Calculated properties

tetradymite-type Sb2SeTe2 (R-3m) / rev-vdW-DF2 / V/N: 30.8 Å³/atom [experiment: volume 30.32 Å³/atom (302 K, diffraction)]
CrNbS4 (P-6m2) / rVV10 (remark: doubtful) / V/N: 18.4 Å³/atom
Cs2AuTlI6 (P4/mmm) / DFT-LDA / V/N: 39.5 Å³/atom
MnP-type NiSi (Pnma), +2% biaxial strain in the (001) plane / GFN1-xTB (tight binding) (remark: doubtful: it relaxed to a cell whose proportions differ from the given one's by over 8%) / V/N: 14.1 Å³/atom [experiment: unstrained NiSi (Pnma): volume 12.10 Å³/atom (diffraction)]
MgZn4O5 (Cm), -1% biaxial strain in the (100) plane / rigid-ion Morse (force field) / V/N: 11.7 Å³/atom
InGaAsCl (No. 160) / rev-vdW-DF2 / V/N: 29.0 Å³/atom
α-Zr (No. 194) / ADP (force field) / V/N: 23.1 Å³/atom [experiment: volume 23.28 Å³/atom (diffraction)]
InSc2N3 (I4/mmm) / r2SCAN meta-GGA / V/N: 11.9 Å³/atom
LiAlO₂ (No. 166) / MACE-MPA-0 (machine-learned potential) / V/N: 10.0 Å³/atom [experiment: LiAlO2 (P41212): volume 10.43 Å³/atom (345 K, diffraction)]
1T-TiSe₂, -3.6% biaxial strain parallel to (0001) / DFT-LDA / V/N: 18.8 Å³/atom [experiment: unstrained TiSe2 (P-3m1): volume 21.60 Å³/atom (diffraction)]
ThIrIn (No. 189) / GGA-PBEsol / V/N: 22.1 Å³/atom
Mg₆CuS₇ (No. 166) / MACE-MPA-0 (machine-learned potential) / V/N: 17.5 Å³/atom
NaLaZr₂O₆ (No. 121) / GGA-PBEsol / V/N: 13.4 Å³/atom
SrHfO₃ (No. 99) / r2SCAN meta-GGA (remark: doubtful) / V/N: 13.8 Å³/atom
HgZnSiSe2S2 (P-4), +3% biaxial strain in the (110) plane / GGA-PBEsol / V/N: 23.8 Å³/atom
Pb₅SeTe₄ (No. 166), -4.5% uniaxial deformation along [112̄0] / GGA-PBEsol / V/N: 31.8 Å³/atom
CuO (No. 194) / DFT-LDA (remark: doubtful: it relaxed to a cell whose proportions differ from the given one's by over 8%) / V/N: 11.1 Å³/atom [experiment: CuO (C2/c): volume 10.13 Å³/atom (diffraction)]
MgY2NiAu (Cmmm) / optB86b-vdW / V/N: 21.5 Å³/atom
CoAu₂Ag (No. 25), +0.5% biaxial strain parallel to (001) / GGA-PBE / V/N: 16.5 Å³/atom
Tl₂Ga₂Se₃Te (No. 156), -2.4% uniaxial deformation along [112̄0] / PBE+D3(BJ) / V/N: 28.3 Å³/atom
In₂PSb (No. 115) / SevenNet-0 (machine-learned potential) / V/N: 31.3 Å³/atom
Cr2In (I4/mmm) / r2SCAN meta-GGA / V/N: 14.3 Å³/atom
vacancy-ordered double perovskite Rb₂SnBr₆ (No. 225), under 1 GPa pressure / LAK / V/N: 32.5 Å³/atom
PdZnP₄ (No. 7) / PET-MAD-S 1.6 (machine-learned potential) / V/N: 17.0 Å³/atom
Sn₂SH₂ (No. 12) / DFT-LDA / V/N: 17.5 Å³/atom
AgAu₂N (No. 123) / GGA-PBEsol / V/N: 19.1 Å³/atom
SnHfSiO₆ (No. 3) / revPBE / V/N: 20.7 Å³/atom
Pd₃Pb₂S₂ (No. 166) / DFT-LDA / V/N: 19.7 Å³/atom
RuNiAl₂ (No. 123) / GGA-PBE / V/N: 12.9 Å³/atom
K₂TaBiO₆ (No. 123), under 10 GPa pressure / GGA-PBE / V/N: 13.2 Å³/atom
AgAlO₂ (No. 166) / DFT-LDA / V/N: 10.1 Å³/atom [experiment: AgAlO2 (P63/mmc): volume 11.09 Å³/atom (diffraction)]
Zn3SeTe2 (P3m1) / Stillinger-Weber (force field) / V/N: 26.4 Å³/atom